crystal	symmetry	functional	volume [Å³/atom]	experiment
Ru6WTa	No. 123	BEEF-vdW	14.7	-
ZnHfSc2	No. 123	DFT-HSE06	21.3	-
CuAu3	No. 139	DFT-r2SCAN	16.2	CuAu3 (Pm-3m): volume = 15.76 Å³/atom (diffraction)
TaTiC	No. 11	SevenNet-0 (machine-learned potential)	13.7	-